Calculated properties

With DFT-HSE06, we obtain for SnCoCl5F in #1 (2 GPa) a highest spin magnetic moment among all atomic sites of 2.683 μB.

Calculations on Sc2SbP in P63/mmc with DFT-PBEsol yield a B_0 of 84 GPa.

Calculations on Ag2Cu2Ni in #8 with mBEEF yield an enthalpy of formation of 0.18 eV per atom.

Calculations on Fe2Sr2OSe2F2 in #139 (8 GPa) with PBEsol+SOC yield a net magnetic moment μ of 0.81 μ_B/atom.

Calculations on SnZr4C2Sb in #187 with MACE-MPA-0 (machine-learned potential) yield a B_0 of 156 GPa.

With rVV10, we obtain for TeAsI in #156 a directional harmonic mean hole mass ⟨1/m_h*⟩⁻¹ of 0.401 m_e, an isotropic shear modulus μ (Hill approximation) of 15.96 GPa, a VRH Young's modulus of 40.35 GPa, a stiffness matrix element C11 of 65.12 GPa and a stiffness matrix element C12 of 18.30 GPa.

Calculations on Zn2AgI5 in #1 (3 GPa) with DSH yield a calculated minimum direct band gap of 3.854 eV.

Calculations on SnBi12O20 in #197 with MACE-MPA-0 (machine-learned potential) yield a lowest optical phonon frequency at Γ (imaginary shown as negative) of 40.70 cm-1.

Calculations on ScB3N4 in #115 with optB86b-vdW yield an enthalpy of formation of -1.00 eV per atom.

Calculations on VH4O2BrCl in #8 with RS-DDH (remark: not the ground state) yield a net magnetic moment μ of 0.33 μ_B/atom.

With DFT-PBEsol, we obtain for AlInHg2Br4 in #8 a directional harmonic mean hole mass ⟨1/m_h*⟩⁻¹ of 0.228 m_e, an isotropic shear modulus μ (Hill approximation) of 4.64 GPa, a VRH Young's modulus of 12.10 GPa, a Hill-averaged Poisson ratio of 0.305 and a longitudinal acoustic velocity (polycrystalline average) of 1.726 km s⁻¹.

Calculations on Ru3TiC in #221 with DFT-HSE06 yield a V/N of 12.5 Å^3/atom.

Calculations on Ga2Tl2Se3Te in #160 with HSE06+D3(BJ) yield a calculated minimum direct band gap of 0.527 eV.

Calculations on LaPt3Al2 in P6/mmm with rSCAN (remark: doubtful) yield a density of states within about 0.4 eV of the Fermi energy of 0.405 states/eV per atom.

With r²SCANh, we obtain for ZnMgTe2 in #26 (under biaxial strain of +2.4% in the (100) plane, other dimensions fixed) a calculated E_gap of 2.46 eV.

Calculations on Au2MoMg in #123 with DFT-r2SCAN (remark: doubtful) yield a density of states within about 0.2 eV of the Fermi energy of 0.487 states/eV per atom.

With DFT-HSE06, we obtain for hexagonal LiO in #194 (+3% shear deformation between [0001] and [11-20]) a calculated minimum direct band gap of 4.338 eV. In the lab, unstrained LiO (P63/mmc) shows an optical gap of 3.0 eV (powder, 295 K, UV/Vis diffuse reflectance).

With DD-r²SCANH, we obtain for gamma-InSe in R3m a calculated E_gap of 1.43 eV. In experiments on InSe (R3m), the band gap is 1.26 eV (γ, single crystal, 300 K, direct).

Calculations on Al2ScN3 in #187 (+0.75% uniaxial deformation along [1-100]) with DSH yield a calculated E_gap of 4.04 eV.

Calculations on SrTiV2O8 in P-3m1 (on the lattice of SrHfV2O8) with r²SCAN0 yield a calculated minimum direct band gap of 4.840 eV.

With DFT-PBEsol, we obtain for NiPtAl4 in #65 a density of states within about 0.2 eV of the Fermi energy of 0.370 states/eV per atom, an isotropic shear modulus μ (Hill approximation) of 24.57 GPa, a VRH Young's modulus of 69.40 GPa, a Hill-averaged Poisson ratio of 0.412, a longitudinal acoustic velocity (polycrystalline average) of 4.810 km s⁻¹ and a transverse sound velocity v_t of the polycrystalline aggregate of 1.860 km s⁻¹.

Calculations on InMgBr3 in #221 with HISS yield a calculated E_gap of 4.36 eV.

Calculations on Pb2CsFrF6 in #225 (biaxial ε_∥ = -1.6%, (111) plane) with B3LYP yield a V/N of 23.6 Å^3/atom.

With DFT-PBEsol, we obtain for Sn2Te2SeS in #6 (remark: without LO-TO splitting) a highest phonon wavenumber at q = 0 (without LO–TO splitting) of 259 cm-1.

With r²SCAN-L, we obtain for ZnTlAsSe in R3m an enthalpy of formation of -0.27 eV per atom.

Calculations on AgTi in #51 (biaxial ε_∥ = +1.2%, (010) plane) with EAM (force field) (remark: without LO-TO splitting) yield a highest phonon wavenumber at q = 0 (without LO–TO splitting) of 231 cm-1.

With DFT-HSE06, we obtain for WCaO4 in #13 a calculated minimum direct band gap of 5.105 eV.

Calculations on Ca2Sn3O8 in C2/m (+2% uniaxial strain along [010]) with DFT-HSE06 yield a calculated E_gap of 4.22 eV.

With DFT-PBEsol, we obtain for CrTiSi4C6 in #25 a net magnetic moment μ of 0.09 μ_B/atom.

Calculations on Zn2Hg3CdSe6 in #1 with Stillinger-Weber (force field) yield a V/N of 26.2 Å^3/atom.

Calculations on CrZnF6 in #148 (-2.4% uniaxial deformation along [0001]) with PBEsol+SOC yield a highest spin magnetic moment among all atomic sites of 1.896 μB and a largest single-atom μ_orb (magnitude) of 0.144 μB.

Calculations on Ca3AsFBr2 in #123 with SevenNet-0 (machine-learned potential) yield a lowest optical phonon frequency at Γ (imaginary shown as negative) of -165.5 cm-1.